Calculated properties

According to SevenNet-0 (machine-learned potential), H4CuO2Br2 [C2/m] (remark: not the ground state) has a V/N of 15.9 Å³ per atom.
At the MACE-MPA-0 (machine-learned potential) level, SrAl [R-3m] shows a V/N of 36.7 Å³ per atom.
At the DFT (r2SCAN) level, Ga<sub>2</sub>SSe<sub>2</sub> [Imm2, orthorhombic] ((001) in-plane biaxial strain of +1%) shows a V/N of 24.5 Å³ per atom.
At the HSE12s+SOC level, CaLaIr<sub>2</sub> [Fm-3m, cubic] shows a V/N of 21.3 Å³ per atom.
According to hybrid DFT (HSE06), CaGa<sub>2</sub>As<sub>2</sub>O<sub>7</sub> [R32, rhombohedral] has a V/N of 15.4 Å³ per atom.
At the GFN1-xTB (tight binding) level, Ga<sub>6</sub>NP<sub>2</sub>As<sub>3</sub> [P3m1, trigonal] shows a V/N of 21.6 Å³ per atom.
At the DFT (PBEsol) level, Zr<sub>2</sub>InN [P6<sub>3</sub>/mmc, hexagonal] (uniaxial strain ∥ [0001]: -0.75%) shows a V/N of 17.0 Å³ per atom.
According to hybrid DFT (HSE06), Au6As2O6SeS [R3] has a V/N of 19.8 Å³ per atom.
According to DFT (PBEsol), SrAl<sub>2</sub>C<sub>2</sub> [P-3m1, trigonal] has a V/N of 13.9 Å³ per atom.
At the DFT (r2SCAN) level, EuIn<sub>2</sub>O<sub>4</sub>I [P4/mmm, tetragonal] shows a V/N of 17.7 Å³ per atom.
According to DFT (PBEsol), LiCuSc<sub>2</sub>Te<sub>4</sub> [I-42m, tetragonal] has a V/N of 31.0 Å³ per atom.
At the DFT (LDA) level, AlInSbBi [Pmm2, orthorhombic] shows a V/N of 32.6 Å³ per atom.
At the mBEEF level, Ti2HfNi [P4/mmm] shows a V/N of 16.0 Å³ per atom.
According to DFT (r2SCAN), BaTiAs<sub>2</sub> [P6<sub>3</sub>/mmc, hexagonal] ((0001) in-plane biaxial strain of +3.6%) has a V/N of 25.7 Å³ per atom.
According to r2SCAN-L, LaAg<sub>3</sub>Al<sub>2</sub> [P6/mmm, hexagonal] has a V/N of 20.4 Å³ per atom. When it is measured, the volume is 20.21 Å³/atom (diffraction).
At the DFT (PBEsol) level, K<sub>2</sub>Tl<sub>3</sub>InI<sub>6</sub> [C2, monoclinic] shows a V/N of 41.4 Å³ per atom.
At the PET-OMat-S (machine-learned potential) level, Al<sub>5</sub>P<sub>3</sub>Sb<sub>2</sub> [R3m, rhombohedral] ((10-10) in-plane biaxial strain of -4.5%) shows a V/N of 23.0 Å³ per atom.
According to DFT (r2SCAN), Mg<sub>2</sub>NbN<sub>3</sub> [Cmcm, orthorhombic] has a V/N of 12.2 Å³ per atom.
At the vdW-DF2 level, V<sub>3</sub>PdAu [Fmm2, orthorhombic] shows a V/N of 15.8 Å³ per atom.
At the PBEsol+D3(BJ) level, RbLi2OCl [P4/mmm, No. 123] shows a V/N of 18.5 Å³ per atom.
At the DFT (r2SCAN) level, wurtzite-derived Mg<sub>2</sub>PN<sub>3</sub> (uniaxial strain ∥ [001]: +1%) shows a V/N of 10.8 Å³ per atom. When unstrained Mg2PN3 (Cmc21) is measured, the volume is 10.87 Å³/atom (diffraction).
At the GFN1-xTB (tight binding) level, 2H-niobium(IV) selenide [P6<sub>3</sub>/mmc, hexagonal] shows a V/N of 17.7 Å³ per atom. In experiments on it, the volume is 21.44 Å³/atom (diffraction).
At the HISS level, FrRbAg<sub>2</sub>Te<sub>2</sub> [P-3m1, trigonal] shows a V/N of 37.0 Å³ per atom.
At the r2SCAN+rVV10 level, Sn3S2Se4 [P-3m1] shows a V/N of 25.3 Å³ per atom.